Computed values

r2SCAN+D3(BJ) gives Bi3S3O2 (I4/mmm) (at 4 GPa) an average volume per atom of 19.5 Å^3/atom. As measured, Bi3S3O2 (I4/mmm) at ambient pressure has a volume of 20.31 Å³/atom (diffraction).
r2SCAN+D3(BJ) gives CS2 (P42/mnm) (+0.75% biaxial strain in the (001) plane) a frequency of the lowest Γ-point optical mode (negative values denote imaginary frequencies) of 53.89 cm^-1.
r2SCAN gives NbNiGe (Pnma) a lattice parameter a of 6.295 Å, a length of lattice vector b of 3.754 Å, a c lattice constant of 7.170 Å, a density of 8.790 g/cm3, a mean NN distance of 2.448 Å and a min. Nb–1NN distance of 2.681 Å.
LDA predicts that PbMoF6 (R-3m) has a ΔEf of -2.68 eV per atom.